DFT results

According to DFT-r2SCAN, the Fe-Ni compound Fe8Ni (P63/mmc) has a G-modulus of 60 GPa and an E of 161 GPa.
According to DFT-r2SCAN, Al4GeC2 (P3) has a net magnetization of 0.0 μB per atom.
According to r2SCAN+rVV10, yttrium indium nitride (YIn2N3) (P-3m1) has a net magnetization of 0.0 μB per atom.
According to r2SCAN+rVV10, titanium niobium tungsten selenide (Ti2Nb7WSe16) (P-6m2) (remark: the magnetic order is undecided) has a net magnetization of 0.1 μB per atom.
According to r2SCAN+rVV10, Y8CoRhPd6Sb8 (F-43m) has a maximum local magnetic moment of 1.61 μB, a magnetization of 0.03 T, an absolute spin polarisation at the Fermi level of 64 % and an energy of the lowest non-ferromagnetic order relative to the ferromagnetic state of 4 meV per magnetic atom.
At the DFT-r2SCAN level, Bi3HfIr4O14 (R-3m) shows a G-modulus of 97 GPa and an E of 254 GPa.
According to DFT-PBEsol, a (21-30)-oriented surface of iron cobalt nickel boride (FeCo3Ni3B3) (P63mc) has an E_surf of 2.9 J m-2.
At the r2SCAN+U level, rubidium cobalt oxide (RbCoO2) (P-1) shows a ρ of 4.28 g/cm^3 and an energy above the lowest-energy combination of other phases of 34 meV per atom. In experiments on RbCoO2 (orthorhombic, Pbca), the density is 4.46 g/cm³ (powder, directly measured, not X-ray density).
At the DFT-r2SCAN level, NaMoSi2O6 (P-1) shows an enthalpy of formation of -2.6 eV per atom.
According to DFT-r2SCAN, vanadium nickel silicide (VNiSi2) (Pnma) has an atomic volume of 12 Å³/atom.
According to DFT-r2SCAN, aluminium orthophosphate (AlPO4) (C2/m) has an atomic volume of 15 Å³/atom. When AlPO4 (P3121) is measured, the volume is 12.89 Å³/atom (diffraction).
According to r2SCAN+rVV10, a (100)-oriented LaAsS surface (Pnma) has an E_surf of 0.7 J m-2.
At the DFT-r2SCAN level, iron indium oxide (FeInO3) (C2/m) shows a bulk elastic modulus of 140 GPa.
According to DFT-r2SCAN, the Y-Co-Cu compound YCo2Cu (R-3m) has a maximum local magnetic moment of 1.58 μB, a magnetization of 0.45 T, an absolute spin polarisation at the Fermi level of 22 % and an energy of the lowest non-ferromagnetic order relative to the ferromagnetic state of 7 meV per magnetic atom.
At the r2SCAN+U level, BaNi2TiO6 (C2/m) (remark: the magnetic order is undecided) shows a maximum local magnetic moment of 1.69 μB and an energy of the lowest non-ferromagnetic order relative to the ferromagnetic state of -47 meV per magnetic atom.
According to DFT-r2SCAN, lanthanum silver oxide (La3AgO5) (P21/m) has an enthalpy of formation of -3.1 eV per atom.
According to DFT-r2SCAN, CaZr5C3 (Cm) has a net magnetization of 0.0 μB per atom.
At the diffusion Monte Carlo on cohesion (with LDA's fixed nodes, against r2SCAN+rVV10) level, SiB2CS2 (P3m1) shows a diffusion Monte Carlo correction to the cohesive energy of -0.13 eV per atom.
At the r2SCAN+U level, copper magnesium cobalt oxide (CuMgCoO3) (P4/nmm) shows an atomic volume of 9 Å³/atom.
According to DFT-r2SCAN, PtO(OH)2 (P212121) has a bulk elastic modulus of 87 GPa.
According to DFT-r2SCAN, lithium lanthanum hafnium nitride (LiLaHf2N4) (Immm) (nonmagnetic calculation) has an enthalpy of formation of -1.6 eV per atom.
According to DFT-r2SCAN, NaTaN2 (R-3m) has a net magnetization of 0.0 μB per atom.
According to DFT-r2SCAN, MgAl2SiO6 (P2/c) has an enthalpy of formation of -3.2 eV per atom.
At the r2SCAN+U level, zinc gallium molybdenum oxide (Zn2GaMoO5) (P63/mmc) shows a G-modulus of 52 GPa and an E of 142 GPa.